First-principles data

HfTa3Nb2C3 (P3m1) / DFT (r2SCAN) / formation energy: -0.69 eV/atom
Cd2 Hg1 S1 Se2 (#8) / optB88-vdW / calculated band-gap energy: 0.00 eV
Co1 Si2 V2 (#71) / PET-OMat-S (machine-learned potential) / lowest ω_opt(Γ) (< 0 if imaginary): 128.6 1/cm
L1₂-ordered Pt3Ag, +1.6% uniaxial strain along [001], other dimensions held / PET-OMat-S (machine-learned potential) (remark: without LO-TO splitting) / highest phonon wavenumber at q = 0 (without LO–TO splitting): 181 1/cm
silicon dioxide (#182), +2.4% uniaxial strain along [0001], other dimensions held / SCAN+rVV10 / calculated band-gap energy: 5.96 eV; vs expt.: unstrained SiO2 (phase not stated): band gap = 9.0 eV (indirect)
HfTi2S6 (P-31m), -1% biaxial strain in the (0001) plane / PET-MAD-S 1.6+D3(BJ) (machine-learned potential) / volume per atom: 19.8 Å³ per atom
Al1 O3 Pb1 (#162) / MACE-MPA-0 (machine-learned potential) / formation energy: -2.01 eV/atom
Ba1 Cu2 Ni3 (#191) / MACE-MPA-0 (machine-learned potential) (remark: without LO-TO splitting) / highest phonon wavenumber at q = 0 (without LO–TO splitting): 227 1/cm
ordered AlAs0.4P0.6 (#160) / r²SCAN+D4 / calculated minimum vertical band gap: 2.652 eV
chalcopyrite copper gallium selenide (#122), -0.5% biaxial strain in the (100) plane / hybrid DFT (HSE06) / lowest ω_opt(Γ) (< 0 if imaginary): 63.30 1/cm
Cl5 F1 Ra1 Sn1 (#8) / DFT (PBEsol) (remark: doubtful: the cell and its end members may not have kept one structure) / mixing energy relative to RaSnF6 and RaSnCl6 in the R-3 structure: 0.976 meV per atom
Cd1 Ga3 In2 Sr2 Zn2 (#5) / PET-OMat-S (machine-learned potential) / polycrystalline transverse sound velocity: 1.745 km s⁻¹ / Debye characteristic temperature from elastic data: 200.6 K
Ba1 Hg1 K1 Sb1 (#216) / vdW-DF3-opt2 / directionally averaged hole effective mass (harmonic mean): 0.427 m0 / shear modulus (VRH average): 16.28 GPa / Young's modulus E in the Hill approximation: 40.47 GPa / stiffness matrix element C11: 44.08 GPa / stiffness matrix element C12: 17.33 GPa
Mo1 S4 Zr1 (#59) / r²SCAN+rVV10 / calculated band-gap energy: 0.00 eV
K2 Sb2 Th1 (#164) / DFT (PBEsol) (remark: without LO-TO splitting) / highest phonon wavenumber at q = 0 (without LO–TO splitting): 143 1/cm
WMoAl2 (Pm) / hybrid DFT (HSE06) / calculated band-gap energy: 0.00 eV
Cl5 Cs2 Ge1 I1 (#107), -0.75% biaxial strain in the (110) plane / DFT (PBEsol) (remark: without LO-TO splitting) / highest phonon wavenumber at q = 0 (without LO–TO splitting): 298 1/cm
Al1 Se1 Zr1 (#129) / MVS / DOS within ~0.2 eV of E_F: 0.446 states/eV per atom
tantalum(V) oxide (#12), -1% biaxial strain in the (100) plane / DFT (r2SCAN) / static ε_r: 20.4; vs expt.: unstrained Ta2O5 (phase not stated): static permittivity = 27 (293 K)
In1 Rh1 Sc4 (#123) / hybrid DFT (HSE06) / net spin moment: 0.44 μ_B/atom
shandite-type Ni3In2Se2, -2.25% biaxial strain in the (11-20) plane / DFT (r2SCAN) / a-axis length: 5.359 angstrom / lattice parameter c: 13.84 angstrom / mass density: 7.980 g cm⁻³ / average nearest-neighbour interatomic distance: 2.387 angstrom / min. Ni–1NN distance: 2.246 angstrom / longest Ni bond length in the first coordination shell: 2.261 angstrom; vs expt.: unstrained Ni3In2Se2 (R-3m): a = 5.42, c = 14.214 Å (powder XRD)
KHCl2 (R-3m), on the lattice of TlHCl2 / DFT (LDA) / calculated band-gap energy: 5.21 eV
Ag1 Pd3 (#221), -1.5% biaxial strain in the (001) plane / EAM (force field) / volume per atom: 15.1 Å³ per atom
B1 Co2 Si1 Y1 (#107), on the lattice of ScCo2BSi / DFT (LDA) / DOS within ~0.2 eV of E_F: 0.370 states/eV per atom